Computed values

mBEEF gives Mo2FeB2 in P4/mbm, #127 (+2.4% (110) biaxial strain) a total magnetic moment per atom of 0.5 Bohr magnetons per atom. DFT-r2SCAN predicts that UNi4Zn in F-43m, #216 (+0.8% (001) biaxial strain) has a volumetric mass density of 11.34 g cm⁻³, a mean distance to the closest neighbouring atom of 2.514 Å, a minimum first-shell coordination distance d_min of Ni of 2.372 Å, a distance from Ni to its farthest first-shell neighbor of 2.444 Å and an out-of-plane strain normal to (001) of -0.921 %. r2SCAN+SOC gives MgYRh2Ga2 in P-3m1 an E_form of -0.8 eV per atom. DFT-r2SCAN gives B27-TiB (ε_[100] = +3%, uniaxial) a distance from B to its farthest first-shell neighbor of 1.809 Å and a ⟨ε_⊥⟩ of -0.515 %. MACE-MPA-0 (machine-learned potential) predicts that TaPd2Cu in Fmmm, #69 has an incompressibility of 196 GPa. DFT-HSE06 predicts that La3BiSe2 in P-3m1, #164 (+1.5% (0001) biaxial strain) has a DOS within ~0.2 eV of E_F of 0.368 states/eV per atom. PET-MAD-S 1.6 (machine-learned potential) gives Mg2Hg2SSe3 in P3m1, #156 a volume per atom of 27 Å³/atom. TM gives In3Al3P5Sb in P3m1 (+3% biaxial strain in the (10-10) plane) a DOS within ~0.4 eV of E_F of 0.103 states/eV per atom. DFT-PBEsol predicts that Cu3AsS4 in Pmc21, #26 has a DOS within ~0.4 eV of E_F of 0.614 states/eV per atom and a relative energy E_rel (reference: Pmn21 ordering) of 57.91 meV per atom. OFR2 gives Sr2Ca2Bi2Se in I4/mmm, #139 a conduction-band effective mass of 0.08 m₀. PET-OMat-S (machine-learned potential) gives ZrTa5Si4 in P4/m a lowest zone-centre optic mode frequency (negative when imaginary) of 89.16 cm-1. MACE-MPA-0 (machine-learned potential) predicts that AuNiCo6In4 in P3m1, #156 has a c44 of 25.48 GPa, a polycrystalline Poisson's ratio ν (Hill average) of 0.402, a longitudinal wave velocity of the polycrystalline aggregate of 3.993 km/s, a v_t (polycrystal) of 1.619 km/s and a Debye temperature derived from elastic moduli of 222.7 K. PET-MAD-S 1.6 (machine-learned potential) gives BaSrAu2Sn in Cm a volume per atom of 29 Å³/atom. CHGNet 0.3.0 (machine-learned potential) predicts that Ni3Co3Ga2 in Pmmm, #47 (+1.2% (001) biaxial strain) has a strain-induced change in total energy of 0.748 meV per atom and an average in-plane normal stress (+ tensile, − compressive) of 0.808 GPa. DFT-PBEsol gives Cd2Be3Te5 in I-4m2, #119 a conduction-band effective mass of 0.22 m₀. DFT-HSE06 gives W2Rh2CoAl5 in P-1, #2 (ordered C2/m structure) a computed VBM–CBM gap of 0.0 eV. DFT-PBEsol gives Cd3WN4 in I-42m a volumetric mass density of 7.918 g cm⁻³, a mean distance to the closest neighbouring atom of 2.016 Å, a lattice parameter a of 4.982 Å, a lattice constant c of 9.754 Å and a ⟨d_NN⟩ (Cd site, 4-fold coordination) of 2.244 Å. DFT-HSE06 gives VSiC2 in P3m1 (+0.5% uniaxial strain along [11-20]) a DOS within ~0.4 eV of E_F of 0.217 states/eV per atom. DFT-HSE06 predicts that Hf2MoSiC4 in P3m1, #156 (P3m1 atomic arrangement with 20% mixed pairs) has a computed VBM–CBM gap of 0.0 eV. rVV10 gives C8H4Cr2S8P2 in Cmce, #64 a Hill shear modulus of 2.38 GPa, an E_VRH of 6.43 GPa and a polycrystalline Poisson's ratio ν (Hill average) of 0.350. TM predicts that Y3PdCd2 in P-3m1, #164 has a computed VBM–CBM gap of 0.0 eV. DFT-HSE06 predicts that ZnCu2Al2Te6 in P1, #1 has a computed VBM–CBM gap of 0.0 eV. Experimentally, Ag2CdGeS4 (orthorhombic, Pna2_1, Pna21) has a band gap of 2.32 eV. DFT-r2SCAN gives Ag2CdGeS4 in I-42m a computed VBM–CBM gap of 0.9 eV. MACE-MPA-0 (machine-learned potential) predicts that WP in I41md, #109 has an E_form of -0.4 eV per atom. WC gives NbMoCr2N2 in P4mm, #99 (-0.5% (001) biaxial strain) a DOS within ~0.2 eV of E_F of 0.416 states/eV per atom. HSE06+D3 gives POI3 in Pmn21, #31 (ε_[001] = +1%, uniaxial) a lattice parameter a of 11.77 Å, a b-axis length of 6.137 Å, a lattice constant c of 5.706 Å, a volumetric mass density of 3.447 g cm⁻³, a mean distance to the closest neighbouring atom of 2.036 Å and a minimum first-shell coordination distance d_min of I of 2.411 Å. TASK gives ZrPtS4 in P2/m, #10 (ε_[001] = -0.5%, uniaxial) a computed VBM–CBM gap of 1.2 eV. DFT-PBEsol gives In2GaSbN4 in Amm2, #38 a DOS within ~0.2 eV of E_F of 0.182 states/eV per atom. DFT-HSE06 predicts that HfZr2Pt4Ge4 in Immm, #71 has a volume per atom of 17 Å³/atom. Experimentally, unstrained SrFeO3 (Pm-3m) has a saturation moment per atom of 0.7 μB (in a saturating field, 4 K, pulsed-field magnetization along [111]). DFT-PBEsol predicts that cubic SrFeO3 (+2% equibiaxial strain in (001), other strain components zero) has a total magnetic moment per atom of 0.7 Bohr magnetons per atom. HISS predicts that Co4Pt5Cu in P4/mmm, #123 (+2% (001) biaxial strain) has a total magnetic moment per atom of 1.0 Bohr magnetons per atom. TASK gives Zn3PrBi2 in P-3m1, #164 a total magnetic moment per atom of 0.4 Bohr magnetons per atom.